First-principles data

crystal	symmetry	system	functional	remark	result	observed
Rb<sub>5</sub>Li<sub>6</sub>B<sub>11</sub>O<sub>22</sub>	C2	-	DFT-PBE	-	volume 12.9 Å³/atom	volume 12.34 Å³/atom (153 K, diffraction)
KAl3(SO4)2(OH)6	R-3m	-	DFT-PBE	-	isotropic shear modulus 42.4 GPa; isotropic Young's modulus 99.4 GPa; isotropic Poisson's ratio 0.172; elastic constant C11 162 GPa; elastic constant C12 39.6 GPa; elastic constant C13 16.9 GPa	-
LuCd<sub>4</sub>O(BO<sub>3</sub>)<sub>3</sub>	Cm	-	revPBE	-	lattice constant a 8.080 Å; lattice constant b 16.065 Å; lattice constant c 3.525 Å; cell angle β 100.32 degrees	-
Ag2Nb(S2)(P2S6)	Pnma	-	DFT (r2SCAN)	-	lattice constant a 12.395 Å; lattice constant b 26.633 Å; lattice constant c 6.813 Å	a = 12.219, b = 26.372, c = 6.752 Å (diffraction, on the paper's own axes)
intermetallic GdAg<sub>2</sub>	I4/mmm	-	optB88-vdW	-	spin moment of Gd 6.97 μB	-
barium strontium titanium oxide Ba<sub>3</sub>Sr<sub>2</sub>Ti<sub>5</sub>O<sub>15</sub>	C2/m	-	DFT (r2SCAN)	-	cohesive energy 6.43 eV per atom	-
cubic Laves phase PrPt<sub>2</sub>	-	-	revPBE	-	volume 20.4 Å³/atom	volume 19.09 Å³/atom (diffraction)
bismuth iron molybdate (Bi<sub>3</sub>FeMo<sub>2</sub>O<sub>12</sub>)	C2/c	-	r²SCAN0	-	spin moment of Fe 3.96 μB	-
tetragonal CsPb<sub>2</sub>Br<sub>5</sub>	I4/mcm	-	hybrid DFT (HSE06)	-	volume 36.5 Å³/atom	-
rutile cobalt fluoride	-	-	DFT (r2SCAN)	-	elastic constant C33 210 GPa; elastic constant C44 37.6 GPa; elastic constant C66 91.8 GPa	-
HoMnO3	P63cm	-	hybrid DFT (HSE06)	4f levels left out	computed least direct gap 2.66 eV	optical gap 1.35 eV (powder, absorption edge)
K2CrO4	Pnma	-	DFT-PBE	-	lattice constant a 7.767 Å; lattice constant b 6.064 Å; lattice constant c 10.562 Å	a = 5.92 Å (oP28, on the paper's own axes)
Os	P63/mmc	-	r²SCANh	-	Debye temperature 496 K	Debye temperature 500 K (compiled low-temperature limit)
lutetium cobalt boride LuCo<sub>3</sub>B<sub>2</sub>	P6/mmm	-	BEEF-vdW	-	longitudinal speed of sound 6.29 km/s; transverse speed of sound 3.65 km/s; Debye temperature 545 K	Debye temperature 476 K (calorimetric, specific heat)
spinel zinc ferrite	Fd-3m	geometry optimized at the r²SCAN+U level	B3LYP	-	computed band gap 2.75 eV	optical gap 1.9 eV (spinel, bulk)
α-anhydrous borax	P-1	-	DFT-PBEsol	-	volume 11.5 Å³/atom	volume 11.34 Å³/atom (298 K, diffraction)